{"formula": "GeSb2Te4", "sg": "R3m", "case": "[1-100], [0001] shear strain component = +2.25%", "xc": "BEEF-vdW", "strain energy per atom [meV per atom]": 0.425, "σ_shear [GPa]": 0.178}
{"formula": "zinc blende CdTe", "sg": "F-43m", "xc": "DFT (PBEsol)", "calculated band-gap energy [eV]": 0.64, "experiment": "band gap = 1.5 eV (bulk)"}
{"formula": "Sc3MoHf3N8", "sg": "R-3m", "xc": "MVS", "mean density of states in a window of roughly ±0.4 eV centred on EF [states/eV per atom]": 0.329}
{"formula": "Si2Ge3", "sg": "R3m", "case": "pressurized to 4.5 GPa", "xc": "GFN1-xTB (tight binding)", "average volume per atom [Å³/atom]": 22.2}
{"formula": "Li2YbGdF8", "sg": "I-4", "xc": "HSE06 hybrid DFT", "remark": "4f levels left out", "calculated band-gap energy [eV]": 10.14}
{"formula": "VCrB2", "sg": "P-1", "xc": "DFT (PBEsol)", "calculated band-gap energy [eV]": 0.00}
{"formula": "CuCoP2O7", "sg": "C2", "case": "pressurized to 4 GPa", "xc": "DFT (PBEsol)", "cell parameter a [Å]": 6.448, "lattice constant b [Å]": 8.123, "lattice parameter c [Å]": 4.460, "crystal density [g/cc]": 4.344, "mean NN distance [Å]": 1.612, "shortest Co–neighbor distance in the first coordination shell [Å]": 1.945}
{"formula": "TaV3Pt4", "sg": "Pmm2", "xc": "r2SCAN meta-GGA", "heat of formation [eV/atom]": -0.50}
{"formula": "Hg2Cd3Se4Te", "sg": "Imm2", "xc": "AK13", "directionally averaged hole effective mass (harmonic mean) [m_0]": 0.312}
{"formula": "WS2", "sg": "P-6m2", "case": "biaxially strained by -0.75% in the (0001) plane", "xc": "HSE06+D3", "calculated minimum vertical band gap [eV]": 2.494, "directionally averaged hole effective mass (harmonic mean) [m_0]": 0.735, "strain energy per atom [meV per atom]": 1.967, "mean biaxial stress (tension positive) [GPa]": -2.429, "experiment": "WS2 (P63/mmc): smallest direct gap = 1.97 eV (roughly, as the A exciton's energy, at an unstated temperature, by spectroscopic ellipsometry, on exfoliated multilayer flakes); WS2 (single layer, P63/mmc): hole mass = 0.4 m_e (monolayer, film, 110 K, ARPES)"}
{"formula": "NiPS3", "sg": "C2/m", "case": "uniaxial [100] strain of +2%", "xc": "r²SCAN+rVV10", "effective mass of electrons [m_0]": 1.78}
{"formula": "WMn2GaB4", "sg": "Pmmm", "xc": "DFT (PBEsol)", "wavenumber of the lowest-lying optical phonon at the Brillouin zone centre (negative if imaginary) [cm⁻¹]": 95.45}